Simulation summary

orthorhombic LaTaO4, under biaxial strain of +3% in the (001) plane, other dimensions fixed; PBE (remark: doubtful); mh* (harmonic average over directions) 3.528 mₑ
C1 Nb1 Ta1 in P-3m1, no. 164; r2SCAN; unit-cell parameter a 3.123 angstrom; c-axis lattice parameter 9.926 angstrom; theoretical density 11.32 g/cc; mean NN distance 2.194 angstrom
NiAl in P-6m2, on the lattice of AgAl; PBEsol; net magnetization 0.00 μ_B/atom
Al1 Ga1 P3 Sb1 in P3m1, no. 156; PBE; ΔEf -0.15 eV atom⁻¹
HfZr2TiO8 in Pm, -1% biaxial strain in the (010) plane; PBE; theoretical minimum direct band gap 3.030 eV
DyOCl in Cmme; PBE; theoretical density 6.828 g/cc; mean NN distance 2.544 angstrom; unit-cell parameter a 5.552 angstrom; lattice constant b 5.559 angstrom; c-axis lattice parameter 6.743 angstrom; average distance from the Dy site to its 4 nearest neighbors 2.269 angstrom
Mg1 Te2 Zn1 in P3m1, no. 156, (0001) plane strained biaxially by +1.6%; CHGNet 0.3.0 (machine-learned potential); strain-induced change in total energy 2.633 meV/atom; average in-plane stress (tensile positive) 0.799 GPa
O7 Sc1 Si2 Y1 in C2, no. 5; PBEsol; theoretical density 3.759 g/cc; mean NN distance 1.731 angstrom; unit-cell parameter a 6.689 angstrom; lattice constant b 8.674 angstrom; c-axis lattice parameter 4.695 angstrom; cell angle beta (conventional cell) 101.6 deg
Cd1 O3 Sn1 in C2/m, no. 12, -1.2% [010] uniaxial strain; r2SCAN; electron band mass 0.21 mₑ
rock-salt BaTe in Fm-3m, -1.2% uniaxial strain along [001]; PET-OMat-S (machine-learned potential); volume 44.2 A^3/atom [observed: unstrained BaTe (Fm-3m): volume = 42.62 Å³/atom (diffraction)]
Co1 Ni2 Si6 in I4/mmm, no. 139, under 4.5 GPa; PBE; average DOS within approximately ±0.2 eV of the Fermi level 0.137 states/eV per atom
Ga1 In1 Li2 O4 in C2/m, no. 12; PET-OMat-S (machine-learned potential); GH 44.88 GPa; modulus of elasticity (Hill average) 117.3 GPa; VRH Poisson's ratio 0.307; speed of sound (longitudinal, polycrystalline) 5.532 km/s; transverse acoustic velocity vT in polycrystalline form 2.920 km/s; elastic-constant Debye temperature TD 446.0 K
FeSi-type CoSi, under biaxial strain of +1% in the (001) plane, other dimensions fixed; LDA; strain-induced change in total energy 3.547 meV/atom; average in-plane stress (tensile positive) 5.429 GPa
F6 Pb1 Si1 in R-3, no. 148, (10-10) plane strained biaxially by -1%; LDA; c-axis lattice parameter 13.80 angstrom; theoretical density 5.839 g/cc; mean NN distance 1.778 angstrom; shortest Pb–neighbor distance in the first coordination shell 2.459 angstrom; d_max from Pb to its first coordination shell 2.470 angstrom; out-of-plane strain normal to (10-10) 1.130 %
Al3 Mg10 Tl1 in Cm, no. 8; PET-MAD-S 1.6 (machine-learned potential); GH 23.88 GPa; modulus of elasticity (Hill average) 61.05 GPa; VRH Poisson's ratio 0.278; speed of sound (longitudinal, polycrystalline) 5.171 km/s; transverse acoustic velocity vT in polycrystalline form 2.866 km/s; elastic-constant Debye temperature TD 341.5 K
Hf1 Se10 Ti4 in P-3m1, no. 164, (0001) plane strained biaxially by -2.4%; PBE+D3(BJ); out-of-plane strain normal to (0001) 1.151 %
Bi2 Ca1 Mn1 in I-4m2, no. 119, +4.5% strain along [100], no Poisson relaxation; PBE; maximum atom-resolved spin moment 4.041 Bohr magnetons [observed: unstrained Bi2 Ca1 Mn1 (P4/nmm): ordered moment = 3.68 μB (single crystal, for Mn, 50 K, single-crystal neutron diffraction)]
B2 C2 Mg1 in P-3m1, no. 164; HSE06@PBE; theoretical minimum direct band gap 3.811 eV
GaAlN2 in P3m1, -0.5% biaxial strain in the (0001) plane; PBEsol; electron band mass 0.23 mₑ
Al1 Ga1 In1 P3 in Cm, no. 8; SevenNet-0 (machine-learned potential) (remark: without LO-TO splitting); top zone-centre optical mode 386 cm⁻¹
Ge2 Pb1 in P-3m1, no. 164; LDA; elastic tensor component C33 106.5 GPa; elastic tensor component C44 28.12 GPa; VRH Poisson's ratio 0.252; speed of sound (longitudinal, polycrystalline) 3.600 km/s; transverse acoustic velocity vT in polycrystalline form 2.072 km/s; elastic-constant Debye temperature TD 229.1 K
Fe1 Ni4 in C2/m, no. 12, +1.6% strain along [100], no Poisson relaxation; EAM (force field); strain-induced change in total energy 2.537 meV/atom; σ (uniaxial, tension positive) 4.754 GPa
Mo1 Te4 W1 in P-6m2, no. 187; LDA; electron band mass 0.42 mₑ
S4 Se3 Si2 Te1 Ti2, nanosheet; rSCAN; average DOS within approximately ±0.2 eV of the Fermi level 0.223 states/eV per atom